Calculated properties

Co$_2$C (dicobalt carbide) (#58), (100) slab, film 6.5 angstroms in thickness / DFT-PBEsol / net magnetic moment μ 0.3 Bohr magnetons per atom
L10 NiFe (P4/mmm), (101) surface, 12.3 Å film / r2SCAN+rVV10 / net magnetic moment μ 1.8 Bohr magnetons per atom
CoNi$_6$ (#12), (100) slab, film 9.9 angstroms in thickness / DFT (r2SCAN) / net magnetic moment μ 0.9 Bohr magnetons per atom
Fe$_2$CoAg (#47) / DFT-PBE / net magnetic moment μ 1.8 Bohr magnetons per atom
CrAs (chromium arsenide), slab model of the (010) surface, thickness t ≈ 7 Å / DFT (LDA) / net magnetic moment μ 1.3 Bohr magnetons per atom
B2 CoFe / DFT-PBEsol / net magnetic moment μ 2.3 Bohr magnetons per atom; vs experiment: saturation moment per atom 2.42 μB (ordered alloy)
LaMnSi$_2$ (#63), (001) slab, film 8.1 angstroms in thickness / DFT-PBE / net magnetic moment μ 0.6 Bohr magnetons per atom
Cr2VTe4 (C2/m) / DFT-PBEsol / net magnetic moment μ 1.3 Bohr magnetons per atom
FeNi2 (I4/mmm) / DFT-PBE / net magnetic moment μ 1.3 Bohr magnetons per atom; vs experiment: FeNi2 (alloy, Fm-3m): saturation moment per atom 1.444 μB (2 K, SQUID)
Co (cobalt) (#225) / DFT-PBE / net magnetic moment μ 1.6 Bohr magnetons per atom; vs experiment: saturation moment per atom 1.7 μB (close-packed cubic)
Co$_4$Pt$_2$Ni (#12) / optB88-vdW / net magnetic moment μ 1.2 Bohr magnetons per atom
MnCo (#187), (11$\bar{2}$0) slab, film 6.1 angstroms in thickness / DFT-PBEsol (remark: doubtful) / net magnetic moment μ 0.8 Bohr magnetons per atom
Co2NiSn2S2 (C2/m) / DFT-PBEsol / net magnetic moment μ 0.0 Bohr magnetons per atom
SrCoNiAs$_2$ (#119) / DFT-PBE / net magnetic moment μ 0.2 Bohr magnetons per atom
Fe$_3$Ni$_2$ (#139) / DFT (r2SCAN) / net magnetic moment μ 1.9 Bohr magnetons per atom; vs experiment: Fe0.6Ni0.4 (alloy, Fm-3m): saturation moment per atom 1.673 μB (5 K, SQUID magnetometry)
Mn$_2$ZnS$_3$ (#71) / DFT-PBEsol (remark: not the ground state) / net magnetic moment μ 1.4 Bohr magnetons per atom
CoAgAl (#156), (11$\bar{2}$0) slab, film 4.2 angstroms in thickness / DFT-PBEsol / net magnetic moment μ 0.5 Bohr magnetons per atom
MgMnS$_2$ (#8) / hybrid DFT (HSE06) (remark: not the ground state) / net magnetic moment μ 1.2 Bohr magnetons per atom
Mn$_4$Ru$_2$SiGe (#115) / DFT-PBE (remark: doubtful) / net magnetic moment μ 0.5 Bohr magnetons per atom
RhCo, slab model of the (100) surface, t$_{film}$ ≈ 8 Å, surface ∥ parent {0001}_hex, Al replacing the outermost Co / DFT-PBEsol / net magnetic moment μ 0.5 Bohr magnetons per atom
LaMnAs, slab model of the (100) surface, around 8 Å in thickness, indices relative to the ordered structure's axes, outermost La exchanged for Y / DFT (r2SCAN) / net magnetic moment μ 0.7 Bohr magnetons per atom
VAlO$_3$ (#148), (0001) slab, film 13.6 angstroms in thickness / DFT-PBEsol / net magnetic moment μ 0.4 Bohr magnetons per atom
Fe$_2$As (diiron arsenide) (#189) / DFT-PBEsol / net magnetic moment μ 1.0 Bohr magnetons per atom
Fe2GeO4 (Fd-3m) / DFT (LDA) / net magnetic moment μ 1.1 Bohr magnetons per atom
Ni (nickel), slab model of the (110) surface, thickness t ≈ 7 Å / DFT-PBEsol / net magnetic moment μ 0.7 Bohr magnetons per atom
CoAg (#166), (11$\bar{2}$0) slab, film 6.7 angstroms in thickness / DFT-PBE / net magnetic moment μ 0.9 Bohr magnetons per atom
Ti$_2$MoWC$_2$N$_2$ (#6) / DFT-PBEsol / net magnetic moment μ 0.1 Bohr magnetons per atom
BaMn$_2$P$_2$ (#139), (101) slab, film 10.8 angstroms in thickness / DFT-PBEsol / net magnetic moment μ 0.7 Bohr magnetons per atom
B19 TiAu martensite / DFT-PBEsol / net magnetic moment μ 0.3 Bohr magnetons per atom
SbVTe4, sheet / hybrid DFT (HSE06) / net magnetic moment μ 0.2 Bohr magnetons per atom
Pd$_2$Ni$_3$ (#12) / DFT-PBE / net magnetic moment μ 0.6 Bohr magnetons per atom
CoNiCu (I4mm), (110) surface, 8.8 Å film / DFT-PBEsol / net magnetic moment μ 0.8 Bohr magnetons per atom